First-principles data

Calculations on cubic Nb<sub>3</sub>Ge (space group Pm-3m) with PBEsol yield an atomic volume of 17 A^3/atom. Experiment gives Nb3Ge (Pm-3n) a volume of 17.25 Å³/atom (diffraction).